At the MACE-MPA-0 (machine-learned potential) level, ordered Sn₀.₅Ge₂.₅N₄ (#166) (biaxial ε_∥ = -2.4%, (11-20) plane) shows a volume of 10.5 Å³ per atom.
At the MACE-MPA-0 (machine-learned potential) level, As1 Ga4 P1 Sb2 (#8) (biaxial ε_∥ = -2%, (001) plane) shows a volume of 25.2 Å³ per atom.
At the PBE level, ordered Cd₀.₂Hg₀.₈Te (#119) (remark: without LO-TO splitting) shows a top optical phonon of 137 cm⁻¹. In experiments on Cd0.2Hg0.8Te (alloy, F-43m), the highest zone-centre phonon is 152 cm⁻¹ (film, 300 K, far-infrared reflectivity).
According to PBE, ordered Hf₀.₄Ti₀.₆N (#166) (+2% equibiaxial strain in (0001), other strain components zero) has a density of states within about 0.2 eV of the Fermi level of 0.419 states/eV per atom, an energy relative to the unstrained cell of 14.71 meV/atom and a mean in-plane stress, positive in tension of 10.88 GPa.
According to PBEsol, AgIn (P-6m2) (-2% uniaxial strain along [11-20]) has a density of states within about 0.2 eV of the Fermi level of 0.279 states/eV per atom, a mean Fermi velocity of 11.59 10⁵ m/s, an energy relative to the unstrained cell of 0.407 meV/atom and a uniaxial stress, positive in tension of 0.070 GPa.
At the PBEsol level, ordered Ta₁.₅Nb₀.₅O₅ (#6) shows a calculated band gap of 2.07 eV.
According to LDA, cubic sodium tantalum oxide (#221) (at 16 GPa) has a volume of 11.3 Å³ per atom. When NaTaO3 (Pm-3m) at ambient pressure is measured, the volume is 12.15 Å³/atom (diffraction).
At the r2SCAN+D3(BJ)-ATM level, trigonal Te (P3221) shows a volume of 34.7 Å³ per atom. As measured, Te (P3221) has a volume of 33.99 Å³/atom (diffraction).
At the SCAN level, Cd4 S1 Se2 Te1 (#6) shows a calculated smallest direct gap of 0.612 eV.
At the r2SCAN level, In1 O7 Sc1 Zn4 (#194) shows an energy of formation of -2.04 eV per atom.
According to r2SCAN, ordered Cd₀.₅Zn₀.₅Te (#166) has an energy of formation of -0.30 eV per atom.
According to SevenNet-l3i5 (machine-learned potential), O3 Sc1 Ti1 (#167) has a lowest optical phonon at the zone centre (negative if imaginary) of -228.4 cm⁻¹.